Calculated properties

La4Co2ZnCd2 [Pm, monoclinic], ε_biax = +1.5% in the (001) plane; WC; average DOS within approximately ±0.2 eV of the Fermi level: 0.859 states/eV per atom
NbCoSe2 [P-4m2], +3.6% biaxial strain in the (001) plane, other dimensions held; rVV10; calculated bandgap energy: 0.00 eV
Rb2Al2BiAsH2 [Pm, monoclinic], -2.4% strain applied along the [010] axis; DFT-HSE06; calculated bandgap energy: 1.95 eV
Ti2TaAl [P4/mmm, tetragonal]; rSCAN; volume: 16.9 A^3/atom
CrRu5Si4 [P4/mmm, tetragonal]; DFT-r2SCAN (remark: not the ground state); magnetic moment per atom: 0.25 μ_B/atom
BF2 [P2_1/c, monoclinic], P = 2 GPa; HSE06+D3; volume: 11.9 A^3/atom [expt.: BF2 (P21/c) at ambient pressure: volume 14.07 Å³/atom (diffraction)]
V2WFe2 [R-3m]; DFT-r2SCAN (remark: doubtful); elastic modulus C13: 119.8 GPa; elastic modulus C33: 283.7 GPa; elastic modulus C44: 95.03 GPa; maximum atom-resolved spin moment: 2.524 μB; Poisson's ratio from the Hill-averaged bulk and shear moduli: 0.275; polycrystalline longitudinal sound velocity: 5.614 km s⁻¹
La5ZnPb3 [P6_3/mcm, hexagonal], ε_biax = -0.8% in the (0001) plane; DFT-PBEsol; volume: 30.4 A^3/atom
H4PdO2I2 [Pmna], at 2.5 GPa; DFT-HSE06; calculated smallest direct gap: 1.697 eV; 50th-percentile optical transition energy: 4.494 eV
FrCrF6 [R-3m, rhombohedral], magnetic moments reversed on every other (10-10) plane; DFT-r2SCAN (remark: doubtful: the average over energy may be far from the value at the Fermi level itself, and can even change the other way); average DOS within approximately ±0.4 eV of the Fermi level: 0.524 states/eV per atom
ordered ZrRhGa0.5Al0.5 [P-6m2, hexagonal]; MACE-MPA-0 (machine-learned potential); formation energy per atom: -0.77 eV per atom
ScTaO4 [Cmmm, orthorhombic], -1% strain applied along the [010] axis; WC; calculated smallest direct gap: 2.591 eV
D022 VPt3 [I4/mmm, tetragonal], ε_biax = -2.4% in the (001) plane; DFT-PBEsol; average DOS within approximately ±0.2 eV of the Fermi level: 0.867 states/eV per atom; average Fermi velocity: 3.461 10⁵ m/s; spin polarisation near the Fermi level: 21.70 %; maximum atom-resolved spin moment: 0.542 μB; total energy per atom referenced to zero strain: 21.67 meV atom⁻¹; average in-plane stress (tensile positive): -10.76 GPa [expt.: unstrained VPt3 (phase not stated): ordered moment 1 μB (for V, 1.7 K, atomically ordered)]
YZr2Au4Zn [R-3m, rhombohedral]; DFT-PBEsol; calculated bandgap energy: 0.00 eV
HfPt2Se3Te3 [P31m]; r²SCAN-L; hole eff. mass (directional harmonic avg.): 0.838 m₀
Ga7NP6 [R3m, rhombohedral]; DFT (LDA) (remark: doubtful: it includes the strain energy of another functional's geometry); formation energy per atom: -0.36 eV per atom
InScZnO4 [R3m, rhombohedral], ε_biax = +2% in the (0001) plane; DFT-PBEsol; average electron effective mass: 0.25 m₀
Ba3ZrTi2O9 [P-3m1, trigonal]; evGW0@r²SCAN; calculated smallest direct gap: 4.199 eV
ordered Ni2Sn0.5Si0.5O4 [F-43m, cubic], uudd state; DFT-r2SCAN; calculated smallest direct gap: 2.006 eV
C12H24N2Te2 [P-1, triclinic]; MS-PBEl; calculated smallest direct gap: 1.154 eV
Na2Se [Pn-3m, cubic]; AM05 (remark: doubtful); hole eff. mass (directional harmonic avg.): 1.144 m₀
Ba5AuZn4 [P4/mmm], +1.5% uniaxial strain along [100], other dimensions held; r²SCAN+rVV10+SOC; average DOS within approximately ±0.2 eV of the Fermi level: 0.863 states/eV per atom
Cd7S3Te4 [R3m, rhombohedral]; MACE-MPA-0 (machine-learned potential); volume: 32.1 A^3/atom
LaRhSiP [P4/nmm, tetragonal]; DFT-r2SCAN; volume: 20.0 A^3/atom
Bi2Si3O9 [P6_3/m, hexagonal]; DFT-r2SCAN; hole eff. mass (directional harmonic avg.): 1.967 m₀
ordered GeSe0.25S0.75 [P1, triclinic]; r²SCAN-L; calculated bandgap energy: 0.63 eV
Mg3CrO6 [R3, rhombohedral]; mBJ; 50th-percentile optical transition energy: 3.243 eV
VPt3Se4Te4 [P3m1], spins alternating (0001) planes; r²SCAN+D3(BJ); lattice parameter along the a axis: 3.832 Å; length of lattice vector c: 21.65 Å; ρ: 8.820 g/cm3; avg. NN distance rNN: 2.608 Å
SrBi2TiO6 [R3, rhombohedral]; SCAN; formation energy per atom: -2.26 eV per atom
Nb2SnTe6 [C2/m, monoclinic]; r²SCAN+rVV10; lattice parameter along the a axis: 17.81 Å; unit-cell edge length b: 3.759 Å; length of lattice vector c: 8.097 Å; ρ: 6.797 g/cm3; avg. NN distance rNN: 2.823 Å; conventional unit cell angle β: 105.2 deg
Rb2MgMnF6 [P4/mmm, tetragonal], ε_biax = +0.5% in the (001) plane; DFT-PBEsol (remark: not the ground state); maximum atom-resolved spin moment: 4.118 μB; total energy per atom referenced to zero strain: 0.256 meV atom⁻¹; average in-plane stress (tensile positive): 0.645 GPa
TiCoNiCu [Pmmm, orthorhombic]; SevenNet-0 (machine-learned potential); bulk modulus: 161 GPa